Computed values

Crystal	Symmetry	Theory	Result	measured
Sr4Ni3O9	P321	HSE06	sizes of the largest moments within atomic spheres (Ni) 1.71 μB	-
AgMn3(CO3)4	R32	HSE06	sizes of the largest moments within atomic spheres (Mn) 4.04 μB	-
Na2CaIrCl8	P2/m	HSE06	sizes of the largest moments within atomic spheres (Ir) 0.57 μB	-
Ba4SrFe5O15	P4/mmm	HSE06	sizes of the largest moments within atomic spheres (Fe) 3.69 μB	-
Sr4CmTi5O15	C2/m	HSE06	sizes of the largest moments within atomic spheres (Cm) 6.71 μB; sizes of the largest moments within atomic spheres (Ti) 0.13 μB	-
CuZn(SO4)2	C2/m	HSE06	sizes of the largest moments within atomic spheres (Cu) 0.80 μB	-
pyrite iridium oxide	-	HSE06	sizes of the largest moments within atomic spheres (Ir) 0.44 μB; sizes of the largest moments within atomic spheres (O) 0.20 μB	-
MgFeAlO4	P4_122	HSE06	sizes of the largest moments within atomic spheres (Fe) 4.06 μB; sizes of the largest moments within atomic spheres (O) 0.19 μB	-
Li4Cr3VO8	P2/m	HSE06	sizes of the largest moments within atomic spheres (Cr) 2.44 μB; sizes of the largest moments within atomic spheres (V) 1.51 μB	-
dicesium neptunyl tetrachloride	I4/mmm	HSE06	sizes of the largest moments within atomic spheres (Np) 0.81 μB	-
Ce3Th2PaN6	C2/m	HSE06	sizes of the largest moments within atomic spheres (Ce) 0.92 μB	-
hulsite (Fe3O2(BO3))	-	HSE06	sizes of the largest moments within atomic spheres (Fe) 4.06 μB	Fe3O2(BO3) (low-temperature charge-ordered ludwigite, doubled c, Pnma): ordered moment = 3.9 μB (for Fe, 10 K, neutron powder diffraction)